MgCdZn2O4 (Amm2, No. 38) by LDA -> calculated E_g^dir 0.636 eV
Ta2TiVC4 (Pmmm) by GGA-PBEsol -> atomic volume 10 A^3/atom
NbNi3 (I4/mmm), on the lattice of VNi3 by GGA-PBE -> electronic density of states near the Fermi level (within about 0.2 eV) 0.391 states/eV per atom, ⟨v_F⟩ 4.274 10⁵ m/s, largest single-site spin moment (m_max) 0.000 μB, isotropically averaged Drude plasma energy 4.399 eV, unscreened plasma energy in the basal plane 4.779 eV, c-axis unscreened plasma energy 3.519 eV
TiMoGe (P3m1, No. 156) by TPSS -> electronic density of states near the Fermi level (within about 0.2 eV) 0.705 states/eV per atom, ⟨v_F⟩ 2.311 10⁵ m/s
KPb2 (Fd-3m, No. 227) by GGA-PBEsol -> longitudinal wave speed c_L in a polycrystal 2.161 km/s, polycrystalline shear wave velocity 0.953 km/s, Θ_D (elastic) 97.79 K
MoGe (P213, No. 198), on the lattice of RuGe by GGA-PBE -> average nearest-neighbor distance ⟨d_NN⟩ 2.468 Å, mean Mo-site bond distance (CN = 13) 2.800 Å
AgAsSe2 (R-3m) by r2SCAN+rVV10 (remark: doubtful: the gap is so narrow that the bands may be crossed or inverted) -> calculated E_g^dir 0.942 eV; vs lab value: AgAsSe2 (rocksalt (B1), Fm-3m): band gap 0.9 eV
HfSi3C2Ge2 (P3m1, No. 156), at 16 GPa by SCAN -> electronic density of states near the Fermi level (within about 0.2 eV) 0.235 states/eV per atom
HfTiNbN3 (P3m1, No. 156) by SevenNet-l3i5 (machine-learned potential) -> E_f -1.5 eV atom⁻¹
Al4PSb3 (Pmm2, No. 25), +1% biaxial strain in the (001) plane by PBE0 -> calculated bandgap 2.0 eV
ScSbSe2Te, two-dimensional structure by GGA-PBE (remark: doubtful) -> electron affinity 4.7 eV
rock salt lead telluride (Fm-3m, No. 225) by r²SCAN -> atomic volume 35 A^3/atom; vs lab value: volume 33.90 Å³/atom (diffraction)
WMoSSe3 (P3m1, No. 156), +1.5% shear strain between [1-100] and [11-20] by GGA-PBE -> m_h* (harmonic average over directions) 0.917 m0
YSc2In2N5 (R-3m, No. 166), -1% biaxial strain in the (0001) plane by GGA-PBE -> atomic volume 13 A^3/atom
VNCl (Cmmm, No. 65), at 4 GPa by GGA-PBE -> length of lattice vector a 6.293 Å, lattice constant b 8.619 Å, cell parameter along the c axis 2.967 Å, calculated density 4.144 g/cm3, average nearest-neighbor distance ⟨d_NN⟩ 2.049 Å, shortest N–neighbor distance in the first coordination shell 1.869 Å
Sm5Rh7CoSn15 (Pm, No. 6) by GGA-PBE -> length of lattice vector a 7.307 Å, lattice constant b 4.466 Å, cell parameter along the c axis 18.64 Å, conventional-cell β 90.00 degrees